DFT results

Compound & Symmetry & System & Functional & Remark & Result & observed \\
\hline
CaAuGe & P$\bar{6}$2m & - & GGA-PBEsol & - & volume 20.3 Å³ per atom & CaAuGe (Pnma): volume = 20.76 Å³/atom (diffraction) \\
WC-type niobium mononitride & - & -0.75% (11$\bar{2}$0) biaxial strain & revPBE+SOC & - & density of states within about 0.2 eV of the Fermi level 0.114 states/eV per atom & - \\
cesium sodium lanthanum chloride & P4/mmm & under 8 GPa & r²SCAN & - & lattice constant a 7.178 Å; lattice constant c 5.249 Å; density 3.932 g/cm³; mean distance to the nearest neighbour 2.732 Å; shortest distance from Cs to its first shell of neighbours 3.589 Å; longest distance from Cs to its first shell of neighbours 3.652 Å & Cs2NaLaCl6 (elpasolite, Fm-3m): density = 3.26 g/cm³ (single crystal, Ce-doped) \\
Pr$_{2}$VCrO$_{6}$ & P4/mmm & - & SevenNet-0 (machine-learned potential) & without LO-TO splitting & top optical phonon 654 cm⁻¹ & - \\
Nb$_{4}$P$_{2}$O & P$\bar{6}$m2 & - & GGA-PBEsol & - & volume 15.4 Å³ per atom & - \\
GaAlPSb & R3m & +1% (0001) biaxial strain & r²SCAN & - & computed smallest direct gap 0.675 eV & - \\
In8Te3Se3S2 & P3m1 & - & optB88-vdW & doubtful: the gap is so narrow that the bands may be crossed or inverted & computed band gap 0.07 eV & - \\
Ge$_{2}$Sb$_{2}$STe$_{4}$ & Cm & - & LDA & doubtful: it includes the strain energy of another functional's geometry & energy of formation -0.04 eV per atom & - \\
cubic zirconium oxysulfide & - & uniaxial strain ε = +1.5% along [111] & GGA-PBE & - & lattice constant a 5.760 Å; density 4.842 g/cm³; mean distance to the nearest neighbour 2.261 Å; shortest distance from O to its first shell of neighbours 2.094 Å; longest distance from O to its first shell of neighbours 2.112 Å; mean transverse strain -0.470 % & unstrained ZrOS (cubic, P213): density = 4.87 g/cm³; unstrained ZrOS (P213): a = 5.701 Å (single crystal, 295 K, single-crystal X-ray diffraction) \\
Mn$_{2}$CoNiGe$_{2}$ & P$\bar{6}$m2 & -1% (0001) biaxial strain & GGA-PBEsol & - & net moment 0.89 μB per atom & - \\
CoRuNi2Ge4 & Pm & - & GGA-PBEsol & - & density 8.787 g/cm³; mean distance to the nearest neighbour 2.358 Å; lattice constant a 5.557 Å; lattice constant b 3.180 Å; lattice constant c 6.074 Å; β of the conventional cell 90.31 ° & - \\
chromium(III) bromide & - & 2D sheet & GGA-PBE & - & electron affinity 4.80 eV & - \\